{"compound": "Hf2ZrGe2(201)", "space_group": "P4/mbm", "method": "DFT-r2SCAN", "WF [eV]": 4.14}
{"compound": "rock-salt MgS", "space_group": "Fm-3m", "system": "C on S's site", "method": "the study of a defect (r2SCAN, against HSE06's band edges)", "ΔE_f of the defect at midgap under optimal growth conditions for its formation [eV]": 3.22}
{"compound": "Ni5InAl2", "space_group": "I4/mmm", "method": "DFT-r2SCAN", "shear modulus [GPa]": 63, "elastic modulus (E) [GPa]": 168}
{"compound": "MgGa2SnN4", "space_group": "Pc", "method": "r2SCAN+rVV10", "ΔH_f [eV/atom]": -0.62}
{"compound": "epsilon-Cu3Sn", "space_group": "Pmmn", "method": "r2SCAN, Reuss's bound at 300 K", "bulk modulus (Reuss bound) at 300 K calculated with r²SCAN [GPa]": 111.9, "measured": "bulk modulus = 113.8 GPa (ultrasonic pulse-echo)"}
{"compound": "PdAl4Si(10-11)", "space_group": "R-3m", "method": "DFT-r2SCAN", "WF [eV]": 4.49}
{"compound": "MgHg3Te4", "space_group": "P-43m", "method": "derived from HSE06, and from the study of doping limits (r2SCAN+rVV10, against HSE06's band edges)", "energy span from the hole-doping limit to the electron-doping limit [eV]": 1.01}
{"compound": "TiIrSn", "space_group": "F-43m", "method": "r2SCAN+rVV10", "highest magnetic moment on any atom [μ_B]": 0.59, "magnetization [T]": 0.19, "magnitude of the spin polarisation of the Fermi-level density of states [%]": 68, "FM stabilisation energy against the most favourable competing order [meV per magnetic atom]": 28}
{"compound": "Ir7VN16", "space_group": "P1", "method": "r2SCANh", "cell volume per atom [Å3/atom]": 9.0}
{"compound": "A15 Ta3Sb", "method": "r2SCAN+rVV10", "cell volume per atom [Å3/atom]": 18.1, "measured": "volume = 18.24 Å³/atom (diffraction)"}
{"compound": "Sc5Se2", "space_group": "C2/c", "system": "(100) surface", "method": "DFT-r2SCAN", "WF [eV]": 3.21}
{"compound": "ordered LaI1.5Cl1.5", "space_group": "P-6", "method": "r2SCAN+rVV10", "magnetic moment [μB/atom]": 0.00}
{"compound": "TbO(NO3)", "space_group": "Aem2", "method": "r2SCAN+rVV10", "ρ_calc [g/cm³]": 5.45, "energy relative to the most stable decomposition products [meV per atom]": 2}
{"compound": "potassium cyanamide", "space_group": "C2/m", "method": "DFT-HSE06", "computed band gap E_g [eV]": 4.62}
{"compound": "Ag2BeSnTe4", "space_group": "I-4", "method": "DFT-r2SCAN", "ΔH_f [eV/atom]": -0.24}
{"compound": "WTe7S8O32", "space_group": "P1", "method": "DFT-r2SCAN", "computed band gap E_g [eV]": 2.22}